{"compound": "molybdenum arsenide Mo₃As", "space_group": "Pm3̄n, #223", "method": "r2SCAN", "formation enthalpy [eV per atom]": -0.02}
{"compound": "IrSbTe", "space_group": "P2₁3, #198", "method": "HSE06", "computed minimum direct band gap [eV]": 1.61}
{"compound": "BaMgS₄Si", "space_group": "Ama2, #40", "method": "r²SCAN+rVV10", "net spin moment [Bohr magnetons per atom]": 0.00}
{"compound": "intermetallic Pr₆Fe₁₃In", "space_group": "I4/mcm, #140", "method": "r2SCAN", "formation enthalpy [eV per atom]": -0.04}
{"compound": "tantalum vanadium germanide Ta₂VGe₆", "space_group": "C222, #21", "method": "r2SCAN", "density [g/cc]": 10.07, "E_compound − E_competing phases [meV per atom]": 66, "crystal binding energy relative to isolated atoms [eV per atom]": 5.04, "D(EF) [per eV per atom]": 0.35}
{"compound": "LiLa2RuO6", "space_group": "P21/c", "method": "PBEsol", "net spin moment [Bohr magnetons per atom]": 0.00}
{"compound": "rubidium copper fluoride RbCuF₄", "space_group": "Immm, #71", "method": "r2SCAN", "net spin moment [Bohr magnetons per atom]": 0.00}
{"compound": "Ca2NF", "space_group": "R-3m", "method": "AFQMC on cohesion (with the RPA's size correction)", "AFQMC cohesive energy [eV per atom]": 4.50, "correlation share of E_coh [%]": 37}
{"compound": "YMn7O12", "space_group": "Im-3", "method": "r2SCAN", "net spin moment [Bohr magnetons per atom]": 1.40}
{"compound": "zirconium niobium bromide Zr₂NbBr₆", "space_group": "P1̄, #2", "system": "spin-restricted", "method": "r²SCAN+rVV10", "computed minimum direct band gap [eV]": 0.45}
{"compound": "Cs3LaCl6", "space_group": "P21/c", "method": "PBE", "formation enthalpy [eV per atom]": -2.24}
{"compound": "FeO₄P", "space_group": "C222, #21", "method": "r2SCAN", "largest local moment [μB]": 3.75, "saturation magnetisation μ_0M_s [T]": 0.00, "energy change from FM to the most stable non-FM ordering [meV per magnetic atom]": -48, "experiment": "FeO4P (Pnma): ordered moment 4.15 μB (for Fe, at 2 K, by neutron diffraction, on a powder)"}
{"compound": "thallium arsenide Tl₃As", "space_group": "Pm3̄m, #221", "method": "r2SCAN", "net spin moment [Bohr magnetons per atom]": 0.00}
{"compound": "CsNaTl2Be2F8", "space_group": "P3m1", "method": "HSE06", "average volume per atom [Å³ per atom]": 16.6}
{"compound": "FHKO₃P", "space_group": "P2₁/c, #14", "method": "an optimally tuned hybrid", "computed energy band gap [eV]": 9.81}
{"compound": "TlCrSe2", "space_group": "R3m", "method": "r2SCAN", "formation enthalpy [eV per atom]": -0.72}
{"compound": "Mg5N2TeBr2", "space_group": "I4/mmm", "method": "r²SCAN+rVV10", "net spin moment [Bohr magnetons per atom]": 0.00}
{"compound": "calcium magnesium phosphide Ca₂MgP₂", "space_group": "Pmc2₁, #26", "method": "r2SCAN", "density [g/cc]": 2.31, "E_compound − E_competing phases [meV per atom]": 99, "crystal binding energy relative to isolated atoms [eV per atom]": 3.68}
{"compound": "CeCo2Zn", "space_group": "Fm-3m", "method": "PBE", "formation enthalpy [eV per atom]": -0.08}
{"compound": "ZrOsGe", "space_group": "P-62m", "method": "r2SCAN", "net spin moment [Bohr magnetons per atom]": 0.00}
{"compound": "rubidium nickel gold sulfide RbNiAuS₂", "space_group": "C2/m, #12", "method": "r²SCAN+rVV10", "average volume per atom [Å³ per atom]": 23.3}
{"compound": "nickel iron vanadium oxide NiFeVO₅", "space_group": "C2/c, #15", "method": "r2SCAN", "computed minimum direct band gap [eV]": 1.20}
{"compound": "nickel chromium sulfide Ni₃Cr₂S₆", "space_group": "R3̄, #148", "method": "r²SCAN+rVV10", "density [g/cc]": 4.69, "crystal binding energy relative to isolated atoms [eV per atom]": 4.43}
{"compound": "GeO₆SnSr₂", "space_group": "R3̄, #148", "method": "r2SCAN", "net spin moment [Bohr magnetons per atom]": 0.00}